Calculated properties

orthorhombic RaBiO2Cl (space group Cmcm)
functional: r2SCAN+rVV10
magnetic moment: 0.0 μB/atom

hexagonal PbTaSe2 (space group P-6m2)
functional: DFT (r2SCAN)
mean atomic volume: 25 Å³/atom
experiment: volume = 23.96 Å³/atom (diffraction)

trigonal BaMg2N2 (space group P-3m1)
functional: the RPA on formation and cohesion (on r2SCAN's orbitals)
cohesive energy E_coh from ACFDT-RPA: 3.55 eV atom⁻¹
formation energy from exact exchange plus RPA correlation (EXX+RPA): -0.74 eV atom⁻¹

NbMn2NiAs2 (space group Pmc21)
functional: DFT (r2SCAN)
heat of formation: -0.4 eV atom⁻¹